DFT results

With GGA-PBEsol, we obtain for LiGeTaO5 (C2/c) an atomic volume of 12.0 Å^3/atom. Experiment gives LiGeTaO5 (C2/c) a volume of 12.53 Å³/atom (293 K, diffraction).
Calculations on Ba4H4At3I (I4mm) with GGA-PBEsol yield a heat of formation of -1.28 eV/atom.
Calculations on VTaCB (P-6m2) (on the lattice of VTaCN) with BLYP yield a density of states within about 0.2 eV of the Fermi energy of 0.335 states/eV per atom and an avg. Fermi velocity vF of 4.363 10⁵ m/s.
Calculations on RhCu2Zn4 (I4/mmm) with r²SCAN yield a density of states within about 0.2 eV of the Fermi energy of 0.314 states/eV per atom.
Calculations on trilithium niobate (I4/mmm) (under an applied pressure of 9 GPa) with r²SCAN yield a lattice constant a of 4.052 angstrom, a lattice parameter c of 8.075 angstrom, a crystal density of 4.451 g/cm3, a mean nearest-neighbour (NN) spacing of 1.977 angstrom, a minimum distance from O to its nearest neighbors of 1.905 angstrom and a distance from oxygen to the furthest atom in its first coordination sphere of 2.133 angstrom.
Calculations on ZrRu3B (Pm-3m) with DFT-LDA yield a heat of formation of -0.43 eV/atom.
Calculations on distrontium silicate (I4/mmm) with DFT-LDA yield a hole effective mass mh* harmonically averaged over directions of 1.147 m₀.
With GGA-PBEsol, we obtain for Ba3MgAg2 (P4/mmm) an atomic volume of 34.3 Å^3/atom.
Calculations on B4P3Sb (Amm2) (+0.75% uniaxial strain along [001]) with HSE yield a computed energy band gap of 1.01 eV.
Calculations on La2YTi (Pmmm) (in the La2YSc lattice) with r²SCAN (remark: doubtful) yield an avg. Fermi velocity vF of 2.366 10⁵ m/s.
Calculations on titanium tritelluride (Cmcm) with r2SCAN+D3(BJ) yield a heat of formation of -0.57 eV/atom.
Calculations on CuSn2Sb (R3m) (in the AuSn2Sb lattice) with GGA-PBEsol yield a density of states within about 0.2 eV of the Fermi energy of 0.585 states/eV per atom, an avg. Fermi velocity vF of 7.104 10⁵ m/s, a Drude plasma energy ħω_p averaged over directions of 6.593 eV, a basal-plane Drude plasma energy ħω_p of 5.873 eV, an ωp ∥ c of 7.835 eV and a directionally averaged resistivity–mean free path product of 10.32 10⁻¹⁶ Ω m².
Calculations on SrMgPtGe2 (I-4m2) with GGA-PBEsol yield a density of states within about 0.2 eV of the Fermi energy of 0.333 states/eV per atom, a G_Hill of 46.10 GPa, an E_VRH of 115.8 GPa, an elastic stiffness constant C11 of 131.8 GPa, an elastic stiffness constant C12 of 39.30 GPa and an elastic stiffness constant C13 of 56.08 GPa.
With Stillinger-Weber (force field), we obtain for Cd4SSe2Te (P-4m2) (at 4 GPa) an atomic volume of 26.5 Å^3/atom.
Calculations on Zn4TaNbN6 (Cm) with r2SCAN+D3(BJ)-ATM yield an atomic volume of 12.5 Å^3/atom.
With GGA-PBEsol, we obtain for CrMo3Ru2 (R-3m) (under biaxial strain of +1.2% in the (11-20) plane) a softest optical mode frequency at q = 0 (negative if unstable) of 73.78 cm^-1.